Within r2SCAN meta-GGA, orthorhombic Ge1 O8 Si1 Sn2 [#44] is found to have a formation energy per atom of -2.01 eV per atom.
Within TPSS, L12 Ni3Sn [#221] is found to have a formation energy per atom of -0.24 eV per atom. Experimentally, Ni3Sn (P63/mmc) has a formation enthalpy of -93.8 kJ/mol.
cubic Hf1 P4 Ta3 [#221] was studied in r2SCAN-L, where its formation energy per atom equals -0.61 eV per atom.
trigonal Cl6 Cs1 In1 Pb1 [#149] was studied in MACE-MPA-0 (machine-learned potential), where its formation energy per atom equals -1.50 eV per atom.
Within r2SCAN+D3(BJ), orthorhombic Au1 Cs1 Pb1 Te2 [#67] (remark: doubtful: it includes the strain energy of another functional's geometry) is found to have a formation energy per atom of -0.58 eV per atom.
Within r2SCAN+SOC, HfZr3Hg2 [P4mm] is found to have a formation energy per atom of -0.25 eV per atom.
rhombohedral Cd2 O6 P1 Y1 [#148] was studied in HSE06 hybrid DFT, where its formation energy per atom equals -2.04 eV per atom.
KAlPH [P63mc] was studied in WC, where its formation energy per atom equals -0.51 eV per atom.
rhombohedral Ge1 S1 Sc2 Te3 [#160] was studied in rev-vdW-DF2, where its formation energy per atom equals -1.17 eV per atom.
Within r2SCAN meta-GGA, cubic Ga1 Mg3 N1 [#221] is found to have a formation energy per atom of -0.48 eV per atom.
Within r2SCAN meta-GGA, trigonal ordered CGe0.5Si2.5 [#156] is found to have a formation energy per atom of 0.29 eV per atom.
Within AM05, orthorhombic Ca3 Pb1 Se4 [#47] is found to have a formation energy per atom of -1.63 eV per atom.
monoclinic Bi1 In2 Sb1 Se4 Te2 [#8] was studied in DFT-LDA (remark: doubtful: it includes the strain energy of another functional's geometry), where its formation energy per atom equals -0.34 eV per atom.
tetragonal Pt4 Sb4 Zr3 [#121] was studied in DFT-LDA (remark: doubtful: it includes the strain energy of another functional's geometry), where its formation energy per atom equals -0.89 eV per atom.
Within DFT-LDA, monoclinic Lu6 N3 O1 S2 [#12] (remark: doubtful: it includes the strain energy of another functional's geometry) is found to have a formation energy per atom of -2.28 eV per atom.
Within MS2, cubic Ag3 As1 Se4 [#215] is found to have a formation energy per atom of 0.04 eV per atom.
orthorhombic Cu1 La2 Zn1 [#38] was studied in HSE06 hybrid DFT, where its formation energy per atom equals -0.20 eV per atom.
orthorhombic Ba1 In2 N2 Pb1 [#74] was studied in PET-OMAD-S (machine-learned potential), where its formation energy per atom equals 0.03 eV per atom.
SrMgC2O6 [R-3] was studied in r2SCAN+D3(BJ), where its formation energy per atom equals -2.38 eV per atom.
hexagonal Au1 Mg4 Zr1 [#191] was studied in PET-OMAD-S (machine-learned potential), where its formation energy per atom equals -0.12 eV per atom.
Ag2InGaTe4 [I-42m] was studied in r2SCAN meta-GGA, where its formation energy per atom equals -0.34 eV per atom.
tetragonal Cu1 Ni1 Ti1 [#107] was studied in RPA@r2SCAN, where its formation energy per atom equals -0.30 eV per atom.
tetragonal Ir1 Ti2 [#139] was studied in r2SCAN meta-GGA, where its formation energy per atom equals -0.79 eV per atom.
cubic Nb6 Pt1 Ti1 [#200] was studied in LAK, where its formation energy per atom equals -0.27 eV per atom.